Computed values

Within HSE06, Sb replacing Te (next to 1 Ag and 2 In) in AgIn5Te8 (space group No. 111) (substitution level 1/16) is found to have a calculated widest DOS gap near the Fermi level EF of 0.334 eV and a calculated ε(lowest unoccupied) − ε(highest occupied) of 0.000 eV. Measurements on undoped AgIn5Te8 (P-42m) find a band gap of 1.11 eV (optical).